{"compound": "Sn₈GaTlZn₆Ba₄", "space_group": "I4̄2m", "method": "r2SCAN meta-GGA", "average volume per atom [Å³/atom]": 26.6}
{"compound": "cotunnite-type CaH2", "space_group": "Pnma", "experiment": "volume 12.25 Å³/atom (150 K, diffraction)", "method": "r2SCAN meta-GGA", "average volume per atom [Å³/atom]": 11.8}